Within PBEsol+D3(BJ), In<sub>5</sub>AlRb<sub>4</sub> (I4mm) (remark: doubtful: it includes the strain energy of another functional's geometry) is found to have an energy of mixing from Rb2In3 and Rb2Al3 in the I4/mmm structure of 27.97 meV/atom.

lithium indium diphosphate (P2<sub>1</sub>) was studied in GW (G0W0@r2SCAN), where its calculated widest gap near the Fermi level equals 7.277 eV and its calculated gap between filled and empty levels equals 7.277 eV.

A neutral Ge vacancy (site 10 of 13) in SnGe13C2 (Cm) (48-atom cell, from the pure elements) was studied in rev-vdW-DF2 (remark: doubtful: it includes the strain energy of another functional's geometry), where its defect formation energy equals -1.49 eV.

A (110)-oriented surface of LaCa<sub>4</sub>Se<sub>5</sub> (I4/mmm) (8.9-Å-thick slab) was studied in vdW-DF, where its work function equals 2.31 eV.

Within PET-OMat-S (machine-learned potential), irarsite (IrAsS) (P2<sub>1</sub>3) is found to have an energy of formation of -0.56 eV/atom.

A (10-10)-oriented surface of Fe<sub>3</sub>V<sub>2</sub>Si (P6<sub>3</sub>/mmc) (8.0-Å-thick slab) was studied in PBEsol (remark: doubtful), where its density of states within about 0.2 eV of the Fermi level equals 1.247 states/eV per atom, its spin polarisation near the Fermi level equals -9.19 % and its largest spin moment on one atom equals 2.561 μB.

Within r2SCAN, alpha-VSr<sub>2</sub>O<sub>4</sub> is found to have a density of states within about 0.2 eV of the Fermi level of 0.291 states/eV per atom, a spin polarisation near the Fermi level of 97.96 % and a largest spin moment on one atom of 0.998 μB.

Within HSE06, a neutral Ru vacancy defect (Va<sub>Ru</sub>) (site 1 of 2) in Ru<sub>6</sub>WV (P-6m2) (cell size N<sub>atoms</sub> = 24) is found to have a density of states within about 0.4 eV of the Fermi level of 0.748 states/eV per atom.

Within r2SCAN, Ag<sub>3</sub>RhSc<sub>4</sub> (P4/mmm) is found to have a lattice constant a of 3.322 Å, a lattice constant c of 13.80 Å, a density of 6.610 g/cm³, a mean distance to the nearest neighbour of 2.892 Å and a mean distance from Sc to its 14 nearest neighbours of 3.108 Å.

Within HSE06, a (010)-oriented surface of GaRhY (Pnma) (4.3-Å-thick slab) (remark: doubtful: it includes the strain energy of another functional's geometry) is found to have a surface energy of 1.42 J/m2.

Within HSE06, As substituting for Sn in IrSn2 (Fm-3m) (1 in 16) (remark: doubtful: it includes the strain energy of another functional's geometry) is found to have a substitution energy of 0.41 eV.

Within PBEsol, a vanadium atom occupying a Ti lattice site in AlCo<sub>5</sub>NbTi (P4/mmm) (substituted fraction x = 1/4) is found to have a density of states within about 0.4 eV of the Fermi level of 0.640 states/eV per atom, a spin polarisation near the Fermi level of -12.74 %, a net spin moment of the cell of 2.064 μB and a largest spin moment on one atom of 0.347 μB.

Within MS-PBEl, a (100)-oriented surface of GaIn<sub>3</sub>P<sub>4</sub> (I-42m) (5.8-Å-thick slab) (remark: doubtful: it includes the strain energy of another functional's geometry) is found to have a surface energy of 0.77 J/m2.

An As atom occupying a N lattice site (AsN) (6-fold site) in TaLaN<sub>2</sub>O (Fmm2) (substituted fraction x = 1/16) was studied in HSE06 (remark: doubtful: it includes the strain energy of another functional's geometry), where its substitution energy equals 3.69 eV.

A neutral Y vacancy defect (VY) in YLaPS (R3m) (52-atom supercell, referenced to the pure elements) was studied in r2SCAN, where its defect formation energy equals 3.83 eV.

The (001) surface of Ta5NbW6 (Immm) (20.4 Å film) was studied in HSE06 (remark: doubtful: it includes the strain energy of another functional's geometry), where its surface energy equals 3.21 J/m2.

TiSi2-type Al<sub>2</sub>Ru was studied in ωB97X, where its calculated widest gap near the Fermi level equals 4.676 eV and its calculated gap between filled and empty levels equals 4.676 eV. When it is measured, the band gap is 0.3 eV (polycrystal, 95% dense, Arrhenius fit of resistivity above 500 K).

Within PET-OMat-S (machine-learned potential), a neutral Al vacancy defect (VAl) in Al<sub>3</sub>RhCa<sub>2</sub> (R-3m) (24-atom supercell, referenced to the pure elements) is found to have a defect formation energy of 1.46 eV.

Y3Rh8Ga (Cm) was studied in SG4, where its density of states within about 0.4 eV of the Fermi level equals 0.935 states/eV per atom.

A (010)-oriented surface of SnNiCuAg (Ama2) (13.4-Å-thick slab) was studied in HSE06, where its calculated band gap equals 0.00 eV.

Within r2SCAN50, a Cu atom occupying a Zr lattice site (CuZr) (4-fold site) in Zr<sub>3</sub>GeO<sub>8</sub> (I-42m) (substituted fraction x = 1/12) is found to have a calculated gap between filled and empty levels of 5.598 eV, a net spin moment of the cell of 1 μB and a largest spin moment on one atom of 0.881 μB.

Within PBEsol+D3(BJ), the (010) surface of HgZn3Te4 (Cm) (10.9 Å film) is found to have an ionization energy of 5.15 eV.

Sn<sub>4</sub>AgAuNiCo (Cm) was studied in r2SCAN, where its energy of formation equals -0.04 eV/atom.

The neutral He interstitial (He<sub>i</sub>) in WMnBaO<sub>6</sub> (P312) (27-atom supercell, referenced to the pure elements) was studied in r2SCAN+rVV10, where its defect formation energy equals 0.33 eV.

Within PBEsol, W<sub>2</sub>Ta (I4/mmm) is found to have a density of states within about 0.4 eV of the Fermi level of 0.416 states/eV per atom.

VMo<sub>3</sub>Se<sub>8</sub> (Imm2) was studied in LDA, where its density of states within about 0.4 eV of the Fermi level equals 0.382 states/eV per atom.

A Cd atom occupying an In lattice site (CdIn) (site 2 of 2) in AlGa<sub>2</sub>In<sub>3</sub>As<sub>6</sub> (P2) (substituted fraction x = 1/6) was studied in optB88-vdW (remark: doubtful: it includes the strain energy of another functional's geometry), where its substitution energy equals 0.79 eV.

A (110)-oriented surface of AgY<sub>5</sub> (P4/mmm) (7.5-Å-thick slab) was studied in PBEsol, where its density of states within about 0.2 eV of the Fermi level equals 1.789 states/eV per atom.

AlZnAg<sub>2</sub>F<sub>7</sub> weberite was studied in r2SCAN, where its lattice constant a equals 7.204 Å, its lattice constant b equals 10.12 Å and its lattice constant c equals 7.611 Å. When it is measured, a = 7.237, b = 10.14, c = 7.59 Å (powder, on the paper's own axes).

Within OFR2, an In atom occupying an Al lattice site (InAl) in AlY<sub>3</sub>N (Pm-3m) (substituted fraction x = 1/8) is found to have a density of states within about 0.4 eV of the Fermi level of 0.393 states/eV per atom.

AlYCO (R-3m) was studied in r2SCAN, where its energy of formation equals -1.89 eV/atom.

A (001)-oriented surface of InSc<sub>2</sub>N (Cmcm) (4.5-Å-thick slab) was studied in PBEsol, where its density of states within about 0.2 eV of the Fermi level equals 0.627 states/eV per atom.